Q: What does r2SCAN+rVV10 give for AgLaCaS3 (space group C2/m)?
A: The volume is 23.5 Å³ per atom.

Task: estimate the PBE0 result for BeP2O6 (space group Fdd2).
Answer: magnetic moment per atom 0.00 Bohr magnetons per atom

Q: What does PBE give for europium(II) metasilicate (EuSiO3) (space group Pm-3m)?
A: The volume is 10.3 Å³ per atom.

Task: estimate the r2SCAN result for FeNa4O3 (space group Cm).
Answer: volume 13.7 Å³ per atom
In the lab, FeNa4O3 (Cc) shows a volume of 14.99 Å³/atom (diffraction).

Q: What does r2SCAN+U give for FeMnF5 (space group C2)?
A: The volume is 12.5 Å³ per atom.

Task: estimate the r2SCAN result for W2Cr2Sr3O12 (space group R-3m).
Answer: magnetic moment per atom 0.00 Bohr magnetons per atom

Q: What does r2SCAN give for NaIrP (space group P4/nmm)?
A: The bulk modulus B_0 is 77 GPa.

Q: What does HSE06 give for CsPbSn (space group I-4)?
A: The theoretical bandgap is 0.61 eV.